TlTe (No. 140)
functional: PBEsol
atomic volume: 31.4 Å³ per atom
experiment: TlTe (P42/nmc): volume = 31.97 Å³/atom (diffraction)

Ni3HgAlGa (No. 47), (001) in-plane biaxial strain of +0.5%
functional: r²SCAN
atomic volume: 13.0 Å³ per atom

CrTe3Se8 (No. 164)
functional: rev-vdW-DF2
atomic volume: 25.2 Å³ per atom

TiCu5 (No. 216), uniaxial strain ∥ [110]: +0.5%
functional: BEEF-vdW
atomic volume: 13.3 Å³ per atom

BaLiSi (P63/mmc)
functional: rMS-RPBEl
atomic volume: 29.4 Å³ per atom

BaCuSF (No. 129)
functional: r2SCAN+D3(BJ)
atomic volume: 18.6 Å³ per atom

Cu4In2SnSb (No. 6)
functional: PBEsol
atomic volume: 17.6 Å³ per atom

Fe3Cu (No. 221)
functional: BEEF-vdW
remark: doubtful
atomic volume: 12.0 Å³ per atom

Zr2HfS2Se4 (No. 156)
functional: r2SCAN+rVV10
atomic volume: 24.5 Å³ per atom

Co5Ge (No. 65)
functional: BEEF-vdW
atomic volume: 11.4 Å³ per atom

V3MoC4 (No. 139)
functional: r2SCAN+SOC
atomic volume: 9.3 Å³ per atom

NaAgMnTe2 (No. 8), external pressure of 1.5 GPa
functional: MACE-MPA-0 (machine-learned potential)
atomic volume: 27.0 Å³ per atom

delta-MoN (No. 186)
functional: PBEsol
atomic volume: 9.8 Å³ per atom
experiment: volume = 10.01 Å³/atom (diffraction)

MnCuZn6 (No. 225)
functional: PBEsol
remark: not the ground state
atomic volume: 13.1 Å³ per atom

Cd3WN4 (No. 121)
functional: OFR2
atomic volume: 15.2 Å³ per atom

Ca2Hf2ZrO8 (No. 12)
functional: r²SCAN
atomic volume: 14.1 Å³ per atom